- YHg (space group Pm-3m, no. 221): revTPSS mass per unit volume 9.61 g/cm3, electronic DOS g(EF) 1.05 per eV per atom
- SnSiTe3 (space group P-31m, no. 162): Boltzmann equation in r2SCAN+rVV10 coherence fraction κC/(κP + κC) at 300 K from r2SCAN BTE calculations 4.59 %, mode-averaged phonon linewidth normalized by frequency at 300 K with the r2SCAN meta-GGA 1.6 %
- Sc4ZrO (space group C2/c, no. 15), (20-1) face: r²SCAN E_vac − EF 3.86 eV
- PrMgPb (space group I4/mmm): r²SCAN mass per unit volume 7.20 g/cm3, energy relative to competing phases -69 meV atom⁻¹, electronic DOS g(EF) 0.39 per eV per atom
- tetragonal Mg2TiO4: r2SCAN+U total magnetic moment per atom 0.00 μB per atom
- α-CuGaO2: r²SCAN formation energy -1.50 eV/atom
- Hg2BeTe3 (space group Cmc21), temperature: 300, mass of: Te, mass: 32.1: Boltzmann equation in r2SCAN, with Te's mass set to 32.1 relative coherence contribution to the lattice thermal conductivity at 300 K (BTE, r2SCAN, one element's mass changed) 13.86 %, Γ_4ph/Γ_total of heat-carrying phonons at 300 K (r2SCAN, BTE, mass of one element changed) 24.1 %, phonon mean free path at 50% cumulative lattice thermal conductivity at 300 K (BTE, r2SCAN, one element's mass changed) 59.0 nm, a-axis lattice thermal conductivity κ_lat at 300 K with mass substitution on one element (r2SCAN, phonon BTE) 0.62 W/m-K, κl,b (300 K, BTE, r2SCAN, mass substitution on one element) 0.68 W/m-K, κph ∥ c (300 K, phonon BTE, DFT-r2SCAN, modified mass for one element) 0.97 W/m-K
- MgMo3S4 (space group P-1, no. 2): DD-RSH-CAM with spin-orbit coupling theoretical lowest direct band-to-band transition energy minus band gap in DD-RSH-CAM 0.12 eV
- wurtz-stannite Li2CdGeO4: r2SCAN+rVV10 formation energy -1.97 eV/atom
- ZnNiGe2O6 (space group C2/c, no. 15): Boltzmann equation in r2SCAN+U r2SCAN+U average phonon linewidth-to-frequency ratio at 300 K 1.7 %
- BaZn2O3 (space group Immm, no. 71): DD-r2SCANH with spin-orbit coupling difference between the lowest direct and fundamental band gaps (E_dir − Eg) in DD-r2SCANH 0.56 eV
- Cu3TeSe4 (space group Cmmm, no. 65): r2SCAN+rVV10 mean imaginary relative permittivity ε″ due to interband transitions in the 800–2500 nm range 51.1, spectrally averaged (700–1350 nm) volume-normalised absorption of a small nanosphere in water 3.6 μm² per μm³, spectrally averaged (400–700 nm) volume-normalised absorption of a small nanosphere in water 20.8 μm² per μm³
- Cu3VO6 (space group Cmc21, no. 36): Boltzmann equation in r2SCAN+U off-diagonal share of the phonon thermal conductivity at 300 K in an r2SCAN+U BTE calculation 33.42 %, average phonon linewidth-to-frequency ratio at 300 K from the Boltzmann transport equation with r2SCAN+U 7.02 %
- BaTbSb (space group I4/mmm, no. 139): r²SCAN (remark: 4f moments left out) maximum local moment m_max 0.34 μB, saturation magnetic polarisation Js 0.09 T, absolute spin polarisation at the Fermi level 51 %, energy of the lowest non-ferromagnetic order relative to the ferromagnetic state 8 meV per magnetic atom
- Bi3ScSe6 (space group P21/m, no. 11): r2SCAN+rVV10 volume 27.3 A^3/atom
- Au4SnO4 (space group P42/n, no. 86): r²SCAN BTE-calculated LTC along the a axis at 300 K using r2SCAN 0.99 W/m-K, lattice thermal conductivity along the b axis at 300 K (BTE, r2SCAN) 0.99 W/m-K, r2SCAN BTE lattice thermal conductivity along c at 300 K 0.95 W/m-K, phonon MFP at 50% of cumulative κL at 300 K from the Boltzmann transport equation with r2SCAN 7.4 nm, r2SCAN-BTE orientationally averaged lattice thermal conductivity at 300 K in the isotopically pure limit 0.98 W/m-K, 4-phonon to total scattering rate ratio for heat-carrying modes (phonon BTE, r2SCAN, 300 K) 17.7 %
- TaSbO4 (space group Pnna): r²SCAN volume 13.7 A^3/atom; vs experimental value: volume = 13.37 Å³/atom (diffraction)
- ScGaO3 (space group C2/m, no. 12), temperature: 300: HSE06 largest principal value of the lattice thermal conductivity tensor at 300 K (HSE06, phonon BTE) 33.67 W/m-K, average isotopically pure lattice thermal conductivity at 300 K (BTE, HSE06) 23.08 W/m-K, four-phonon scattering fraction for heat-carrying phonons at 300 K (BTE, HSE06) 3.7 %, cutoff MFP giving half of the total lattice thermal conductivity at 300 K by the BTE with the HSE06 hybrid functional 73.9 nm, phonon thermal conductivity along a at 300 K from the BTE with HSE06 force constants 15.76 W/m-K, lattice thermal conductivity along the b axis at 300 K from the Boltzmann transport equation with HSE06 33.67 W/m-K
- Ca2BiScO6 (space group P21/c): r2SCAN+rVV10 mass per unit volume 5.61 g/cm3, energy relative to competing phases -29 meV atom⁻¹, crystal binding energy relative to isolated atoms 5.58 eV/atom
- Sc2Mg2Ag (space group I4/mmm, no. 139): PBEsol resistivity of a square wire of width 8 nm at 300 K 38.8 μΩ·cm
- ZnSnSbAs (space group Cc): HSE06 theoretical lowest direct bandgap 0.52 eV, bandgap calculated with spin–orbit coupling (SOC) 0.37 eV
- In2F3 (space group C2/m): HSE06 theoretical lowest direct bandgap 2.68 eV, bandgap calculated with spin–orbit coupling (SOC) 1.72 eV
- YAl3N4 (space group Cm): DD-RSH-CAM with spin-orbit coupling theoretical lowest direct band-to-band transition energy minus band gap in DD-RSH-CAM 0.57 eV
- Ti4Cd3 (space group I4/mmm, no. 139): r²SCAN B0 97 GPa
- KAu3Cd2 (space group Cmcm, no. 63): r²SCAN shear modulus of elasticity 14 GPa, elastic modulus 38 GPa
- Pr2AgSi3 (space group Imm2, no. 44): r2SCAN, for the best-conducting or the mean polarisation (remark: above a zero of ε1 at 0.82 eV that is too damped to count) lowest plasmon energy (best-conducting or mean polarization) 13.93 eV
- MgB2O4 (space group C2/c): r2SCAN+rVV10 (remark: without LO-TO splitting) top zone-centre optical mode 1147 cm⁻¹
- Gd4SiS3 (space group I4/mmm, no. 139): Meep, on r2SCAN extinction ratio of the wire grid at 193 nm 28.8 dB, WGP transmittance at 193 nm 27 %
- Lu3BO6 (space group Cmc21, no. 36), (111) face: r²SCAN surface energy γ 1.19 J/m²
- LaB3O6 (space group C2/c, no. 15): HSE06 theoretical lowest direct bandgap 7.40 eV, bandgap calculated with spin–orbit coupling (SOC) 7.40 eV
- CaFe2O4-type BaGd2O4: derived from displacements and Berry phases for the dielectric response (r2SCAN) mean polar phonon frequency 191 cm⁻¹
- Ga4GeSb2Se (space group I-42m, no. 121), (211) face: r2SCAN+rVV10 surface energy γ 0.76 J/m²